Computed values

vacancy-ordered double perovskite rubidium hexachlorotitanate | LDA | average volume per atom: 24.3 Å3/atom [experimental value: volume 27.13 Å³/atom (diffraction)]
Ir$_2$B$_3$ (P6$_3$/mmc) | r2SCAN | length of lattice vector a: 3.112 Å | lattice parameter c: 12.11 Å
SnZnSSe, bromine-for-selenium substitution in a sheet, dopant: Br, 11.1% | HSE06 | theoretical largest spacing between adjacent energy levels near the Fermi level: 1.610 eV | largest atomic spin magnetic moment: 0.091 Bohr magnetons
HfTi$_4$C$_2$N$_3$ (R3m), sulfur-for-carbon substitution (next to 6 Ti), substituted fraction x = 1/8 | rMS-RPBEl (remark: doubtful: it includes the strain energy of another functional's geometry) | substitutional energy: 0.73 eV
MgCd$_2$Y$_3$PtCu$_2$ (Amm2) | PBEsol | average DOS within approximately ±0.4 eV of the Fermi level: 0.810 states/eV per atom | mixing energy relative to Mg$_3$Y$_3$PtCu$_2$ and Cd$_3$Y$_3$PtCu$_2$ in the P$\bar{6}$2m structure: -6.886 meV atom⁻¹
AgCuTl$_2$Cl$_6$ (I4/mmm), lead-for-thallium substitution, substituted fraction x = 1/8 | PET-OMAD-S (machine-learned potential) | substitutional energy: -0.63 eV
MnAl$_{10}$Au$_2$ (P1), small pair separation | r2SCAN (remark: doubtful: the cells may be in different spin or electronic states, so their differences needn't come from the stated change) | pair interaction energy (negative = attractive): -0.194 eV
CaIr$_2$Al$_9$ (P6/mmm) | MACE-MPA-0 (machine-learned potential) | bulk modulus K: 91 GPa